{"formula": "L12 TiPd3", "xc": "optB88-vdW", "Fermi-surface average of v_F [10⁵ m/s]": 2.461, "Voigt–Reuss–Hill shear modulus [GPa]": 86.72, "polycrystalline Young's modulus (Hill) [GPa]": 225.2, "elastic stiffness c11 [GPa]": 267.7, "elastic stiffness c12 [GPa]": 145.5, "elastic stiffness c44 [GPa]": 109.7}
{"formula": "TiS2 (titanium(IV) sulfide)", "sg": "P-3m1, no. 164", "case": "+2.25% uniaxial strain along [11-20]", "xc": "PBE+D3(BJ)", "Fermi-surface average of v_F [10⁵ m/s]": 3.180, "E(ε) − E(0) [meV/atom]": 3.472, "uniaxial stress (tension positive) [GPa]": 2.951}
{"formula": "MnGeSeTe", "sg": "R3m", "xc": "GGA-PBEsol", "remark": "not the ground state", "Fermi-surface average of v_F [10⁵ m/s]": 3.706, "largest local spin magnetic moment μ_spin [μB]": 4.111}
{"formula": "MnTe", "sg": "P63/mmc", "case": "+1.5% biaxial strain in the (11-20) plane, other dimensions held", "experimental value": "MnTe (P63/mmc): ordered moment 4.62 μB (for Mn, at 2 K, by neutron diffraction, on a single crystal)", "xc": "LDA", "Fermi-surface average of v_F [10⁵ m/s]": 3.063, "largest local spin magnetic moment μ_spin [μB]": 4.259, "E(ε) − E(0) [meV/atom]": 3.171, "half-trace of the in-plane stress tensor (compression negative) [GPa]": 1.744}